DFT results

ZrS3 (P2_1/m), (001) in-plane biaxial strain of +2% / r2SCAN+D3(BJ) / volume: 21.4 Å^3/atom
Ag4CuAuIn2 (Pmm2) / SevenNet-0 (machine-learned potential) / volume: 18.2 Å^3/atom
hexagonal GaN, (11-20) in-plane biaxial strain of -1.2% / Stillinger-Weber (force field) / volume: 11.3 Å^3/atom [experimental value: unstrained GaN (P63mc): volume = 11.52 Å³/atom (diffraction)]
BaAu4Bi2 (R-3m), (0001) in-plane biaxial strain of +2% / PET-MAD-S 1.6 (machine-learned potential) / volume: 27.2 Å^3/atom
Hf2TiS6 (P-3m1) / vdW-DF-cx / volume: 20.6 Å^3/atom
ZrSiC2 (R3m) / PBE / volume: 13.5 Å^3/atom
VZrCN (R3m) / r²SCAN / volume: 10.7 Å^3/atom
SnZnSe2 (P-6m2) / rev-vdW-DF2 / volume: 31.4 Å^3/atom